* InGaAlN3 (space group P3m1): GW (G₀W₀@PBE) calculated minimum direct energy gap 1.677 eV
* Mg2Si (space group Fm-3m), -1.5% biaxial strain in the (001) plane: rSCAN calculated minimum direct energy gap 2.447 eV [observed: unstrained Mg2Si (fluorite, Fm-3m): smallest direct gap = 2.1 eV (Γ15 to Γ1 transition, from optical spectra)]
* cubic diamond (C), under 16 GPa: DFT-PBEsol calculated minimum direct energy gap 5.661 eV [observed: C (diamond, Fd-3m) at ambient pressure: smallest direct gap = 7.4 eV (298 K)]
* rhombohedral CdCl₂ (space group #166), +2.4% [11-20] uniaxial strain: HSE06@PBE calculated minimum direct energy gap 4.813 eV [observed: unstrained CdCl2 (R-3m): band gap = 6.4 eV (single crystal, near-normal-incidence reflectance)]
* wurtzite InN (space group P63mc), +1.5% biaxial strain in the (0001) plane: DFT-PBE (remark: doubtful: the gap is so narrow that the bands may be crossed or inverted) calculated minimum direct energy gap 0.051 eV [observed: unstrained InN (wurtzite, P63mc): band gap = 0.7 eV (298 K, approximate)]
* famatinite-type In₀.₂₅Ga₀.₇₅P (space group #121): DFT (LDA) calculated minimum direct energy gap 1.321 eV
* alpha-quartz BeF2 (space group P3121): B3LYP calculated minimum direct energy gap 11.05 eV
* double perovskite Ba₂MgWO₆ (space group #225), under 2.5 GPa: HSE06@PBE calculated minimum direct energy gap 4.794 eV
* rock-salt SrO (space group #225): DFT (LDA) calculated minimum direct energy gap 3.169 eV [observed: smallest direct gap = 5.79 eV (NaCl structure, 2 K, at X)]
* tetragonal ordered Sc₀.₅In₀.₅N (space group #115), +1% (001) biaxial strain, out-of-plane dimension fixed: DFT-PBE calculated minimum direct energy gap 1.752 eV
* ZB InP: GLLB-SC calculated minimum direct energy gap 1.464 eV [observed: band gap = 1.35 eV (cubic (-43m))]
* rhombohedral NaNCO (space group #160), +2% (0001) biaxial strain, out-of-plane dimension fixed: GLLB-SC calculated minimum direct energy gap 8.426 eV
* CuPt-ordered InAlP2 (space group R3m): DFT-r2SCAN calculated minimum direct energy gap 2.107 eV [observed: Al0.5In0.5P (alloy, F-43m): smallest direct gap = 2.69 eV (film, 5 K)]
* cubic K₃Sb: PBE+SOC calculated minimum direct energy gap 0.799 eV [observed: band gap = 1.4 eV (cubic, p-type)]
* trigonal BaAlSiH (space group #156): GW (G₀W₀@PBE) calculated minimum direct energy gap 1.462 eV
* tetragonal TlYSe₂ (space group #140): GW (G₀W₀@PBE) calculated minimum direct energy gap 2.119 eV